Relaxed structures from a DFT study of Pd on Be's site in BeO (P63mc)

They can include metastable forms and reference structures, such as a clean host or a free molecule. Learned potentials proposed many of the starting structures, and made any amorphous part.

A periodic cell (Be51O52Pd, charge -3, net moment 1 μB), relaxed in DD-RSH-CAM with forces of up to 0.21 eV/Å left:
104
Lattice="6.7271 6.991 0 -2.6908 9.3213 0 4.0363 2.3303 8.741" pbc="T T T"
Pd 0.126 1.535 0.047
Be 0.017 6.186 0.002
Be 2.721 10.871 0.002
O 1.357 3.902 1.682
O 4.033 3.872 1.661
O 0.003 6.2 1.67
O 2.699 6.223 1.672
O 5.367 6.208 1.67
O -1.323 8.498 1.654
O 1.336 8.542 1.665
O 4.023 8.547 1.666
O 0.057 10.876 1.672
O 2.716 10.874 1.665
O 5.38 10.894 1.659
O 4.028 13.217 1.659
Be -1.433 10.147 1.776
Be 2.682 3.086 2.194
Be 1.352 5.439 2.186
Be 4.036 5.428 2.184
Be -0.006 7.767 2.192
Be 2.683 7.777 2.183
Be 5.345 7.753 2.243
Be 1.345 10.092 2.185
Be 4.057 10.093 2.188
Be 6.727 10.119 2.211
Be 2.691 12.427 2.18
Be 5.382 12.433 2.184
Be 4.043 14.785 2.181
O 6.693 8.547 2.36
O 2.681 3.1 3.843
O 4.018 5.418 3.833
O 1.345 5.459 3.832
O 0.001 7.757 3.847
O 2.669 7.775 3.836
O 1.355 10.081 3.824
O 4.052 10.09 3.837
O 2.689 12.425 3.821
O 5.376 12.447 3.828
O 4.033 14.776 3.822
O 5.265 7.709 3.92
O 6.72 10.214 3.918
O 8.125 7.729 4.013
Be 6.757 8.53 3.965
Be 2.689 10.848 4.34
Be 4.045 13.231 4.341
Be 1.335 3.905 4.393
Be 4.018 3.875 4.373
Be 2.677 6.224 4.359
Be 5.371 6.208 4.391
Be 1.333 8.541 4.372
Be 4.019 8.534 4.417
Be -0.017 10.848 4.391
Be 5.38 10.893 4.41
Be 6.724 13.211 4.376
Be 5.386 15.559 4.401
O 2.678 10.814 5.934
O 4.072 13.239 5.936
O 4.036 3.884 5.989
O 2.66 6.236 5.97
O 5.416 6.213 5.997
O 1.331 8.536 6.016
O 9.444 8.532 6.015
O 5.353 10.889 6.046
O 8.055 10.908 6.005
O 6.726 13.206 6.019
O 5.393 15.511 6.05
O 4.021 8.537 6.051
O 6.725 8.56 6.151
Be 4.041 5.491 6.529
Be 1.34 10.1 6.541
Be 2.751 12.389 6.465
Be 8.075 12.432 6.55
Be 4.044 14.755 6.544
Be 2.651 3.085 6.552
Be 2.682 7.77 6.576
Be 5.416 7.779 6.586
Be 8.055 7.781 6.553
Be 4.022 10.097 6.593
Be 6.717 10.082 6.578
Be 5.367 12.433 6.595
Be 6.721 14.754 6.567
O 3.183 12.126 7.887
O 4.005 5.865 8.018
O 9.07 9.924 8.06
O 6.743 5.436 8.179
O 8.06 7.702 8.234
O 2.634 7.832 8.219
O 5.423 7.792 8.248
O 4.069 10.002 8.226
O 6.667 10.121 8.239
O 5.49 12.441 8.221
O 8.092 12.442 8.195
O 6.734 14.758 8.217
O 8.058 17.085 8.181
Be 5.355 6.179 8.73
Be 6.738 8.552 8.727
Be 9.402 8.568 8.724
Be 2.687 10.899 8.7
Be 5.361 10.884 8.732
Be 8.049 10.861 8.725
Be 3.936 13.209 8.724
Be 9.425 13.239 8.718
Be 5.369 15.516 8.734
Be 8.058 15.567 8.739

A periodic cell (Be51O52Pd, charge -4), relaxed in DD-RSH-CAM with forces of up to 0.11 eV/Å left:
104
Lattice="6.7271 6.991 0 -2.6908 9.3213 0 4.0363 2.3303 8.741" pbc="T T T"
Pd 0.028 1.545 0.04
Be 0.006 6.202 0.012
Be 1.327 8.55 0.01
Be 2.72 10.87 0.018
Be 1.325 13.174 0.015
Be 4.023 13.235 0.017
O 5.371 6.192 1.647
O 4.019 8.552 1.641
O 5.375 10.899 1.639
O 1.362 3.905 1.654
O 4.032 3.867 1.673
O -0.001 6.205 1.674
O 2.702 6.225 1.674
Be 5.576 7.88 1.75
O -1.33 8.516 1.651
O 1.335 8.546 1.674
O 0.033 10.871 1.659
O 2.709 10.874 1.673
O 4.027 13.213 1.67
Be 1.16 0.883 1.769
Be 6.738 9.878 1.75
Be 2.658 3.084 2.2
Be 1.343 5.423 2.189
Be 4.046 5.451 2.195
Be -0.014 7.777 2.2
Be 2.712 7.778 2.191
Be 1.33 10.095 2.192
Be 4.081 10.079 2.191
Be 2.689 12.426 2.193
Be 5.393 12.41 2.195
Be 4.039 14.8 2.189
O 6.724 8.551 2.58
O 4.026 5.423 3.843
O 1.347 5.454 3.831
O 2.675 7.784 3.841
O 1.363 10.085 3.828
O 4.049 10.095 3.843
O 2.694 12.424 3.834
O 5.375 12.441 3.838
O 4.039 14.771 3.829
O 2.679 3.096 3.85
O 0.003 7.75 3.855
O 5.29 7.733 4.142
O 8.145 7.709 4.134
Be 6.719 8.55 4.107
O 6.71 10.195 4.152
Be 2.681 6.232 4.347
Be 2.702 10.842 4.347
Be 4.053 13.233 4.344
Be 1.307 3.891 4.415
Be 4.015 3.876 4.371
Be 5.389 6.246 4.411
Be 1.336 8.54 4.372
Be 4.047 8.533 4.44
Be -0.016 10.838 4.411
Be 5.393 10.874 4.441
Be 6.726 13.197 4.372
Be 5.388 15.552 4.43
O 4.044 3.884 5.998
O 2.658 6.249 5.959
O 5.432 6.183 6.028
O 1.328 8.536 6.026
O 2.681 10.826 5.952
O 8.087 10.934 6.035
O 4.074 13.226 5.95
O 6.727 13.206 6.026
O 6.773 17.848 6.031
O 3.998 8.56 6.104
O 5.326 10.905 6.102
O 5.394 15.483 6.088
O 6.741 8.555 6.224
Be 2.639 3.076 6.533
Be 4.044 5.508 6.5
Be 1.346 10.099 6.549
Be 2.757 12.389 6.464
Be 2.682 7.777 6.589
Be 5.413 7.779 6.573
Be 8.062 7.769 6.567
Be 4.018 10.102 6.616
Be 6.722 10.092 6.568
Be 5.371 12.433 6.601
Be 8.082 12.44 6.551
Be 4.043 14.742 6.565
Be 6.722 14.749 6.585
O 3.109 12.179 7.921
O 4.011 5.9 7.966
O 9.024 9.873 8.007
O 6.729 5.418 8.2
O 2.629 7.837 8.229
O 4.049 10.034 8.249
O 5.468 12.448 8.237
O 8.08 12.453 8.187
O 6.734 14.752 8.238
O 8.064 17.084 8.187
O 8.053 7.677 8.255
O 5.407 7.806 8.26
O 6.658 10.133 8.253
Be 5.356 6.206 8.716
Be 9.393 8.54 8.716
Be 6.729 8.556 8.723
Be 2.682 10.902 8.721
Be 8.057 10.867 8.711
Be 3.984 13.195 8.731
Be 9.423 13.222 8.714

A periodic cell (Be51O52Pd, charge +1, net moment 3 μB), relaxed in DD-RSH-CAM with forces of up to 0.24 eV/Å left:
104
Lattice="6.7271 6.991 0 -2.6908 9.3213 0 4.0363 2.3303 8.741" pbc="T T T"
Be 1.398 3.974 0.002
Be 5.314 6.122 0.003
Be -1.293 8.454 0
Be 3.931 8.545 0
Be 0.112 10.863 0.002
Be 5.337 10.978 0.001
O 1.343 3.882 1.646
O 0 6.215 1.643
O 2.693 6.215 1.649
O 5.372 6.217 1.646
O -1.344 8.549 1.64
O 1.344 8.544 1.643
O 4.04 8.543 1.641
O 0 10.868 1.646
O 2.702 10.876 1.647
O 5.39 10.879 1.641
O 4.031 13.213 1.647
O 4.031 3.875 1.65
O 6.727 8.544 1.897
Be 2.692 3.104 2.188
Be 1.345 5.449 2.183
Be 4.025 5.427 2.187
Be 0.008 7.763 2.185
Be 2.683 7.767 2.184
Be 1.36 10.09 2.182
Be 4.041 10.1 2.184
Be 2.691 12.429 2.183
Be 5.382 12.442 2.183
Be 4.035 14.761 2.183
Be 5.337 7.745 2.258
Be -1.303 10.07 2.259
Be 6.726 10.148 2.258
O 2.692 3.106 3.845
O 1.346 5.442 3.821
O 4.035 5.428 3.843
O 0.001 7.765 3.828
O 2.688 7.772 3.824
O 1.349 10.094 3.82
O 4.042 10.095 3.825
O 2.687 12.43 3.841
O 5.383 12.431 3.823
O 4.039 14.763 3.822
O 5.364 7.758 3.867
O 8.089 7.753 3.868
O 6.725 10.12 3.867
Be 2.681 6.224 4.347
Be 2.693 10.861 4.345
Be 4.048 13.211 4.345
Be 1.34 3.9 4.365
Be 4.036 3.88 4.355
Be 5.39 6.21 4.364
Be 1.342 8.544 4.358
Be 4.027 8.545 4.375
Be 6.728 8.547 4.378
Be 0.01 10.861 4.364
Be 5.373 10.885 4.375
Be 6.729 13.207 4.358
Be 5.387 15.522 4.376
O 2.677 6.236 5.988
O 5.401 6.223 5.996
O 4.034 8.541 6.017
O 6.731 8.549 6.02
O 9.413 8.524 5.996
O 1.338 8.551 6.009
O 2.694 10.852 5.987
O 5.371 10.88 6.017
O 8.055 10.888 5.997
O 4.06 13.208 5.986
O 6.737 13.208 6.009
O 5.38 15.521 6.019
O 4.036 3.883 6.106
Be 2.614 3.063 6.472
Be 4.036 5.526 6.469
Be 8.061 7.745 6.542
Be 2.677 7.791 6.54
Be 5.39 7.782 6.541
Be 1.342 10.096 6.533
Be 4.042 10.084 6.542
Be 6.708 10.102 6.541
Be 2.769 12.382 6.464
Be 5.407 12.43 6.54
Be 8.075 12.437 6.533
Be 4.041 14.751 6.537
Be 6.729 14.757 6.547
O 4.037 5.747 8.105
O 9.148 9.942 8.107
O 2.958 12.275 8.104
O 6.711 5.413 8.203
O 8.038 7.714 8.2
O 2.662 7.823 8.198
O 5.403 7.803 8.198
O 4.056 10.062 8.195
O 6.684 10.097 8.197
O 5.444 12.426 8.199
O 8.103 12.425 8.2
O 6.728 14.758 8.204
O 8.062 17.115 8.201
Pd 4.042 3.88 8.666
Be 4.045 8.545 8.735
Be 6.723 8.553 8.737
Be 5.376 10.867 8.735
Be 6.753 13.211 8.738
Be 5.374 15.51 8.738
Be 8.055 15.554 8.738
